Computed values

L12 TmPt$_3$
functional: vdW-DF2
volume: 19 Å³ per atom
measured: volume 16.48 Å³/atom (diffraction)

BaIrO$_3$ (barium iridate) (space group Pm$\bar{3}$m)
functional: DFT (LDA)
longitudinal speed of sound: 5.60 km/s
transverse speed of sound: 2.87 km/s
Debye temperature: 413 K
measured: BaIrO3 (3C): Debye temperature 335 K (calorimetric, low-temperature specific heat)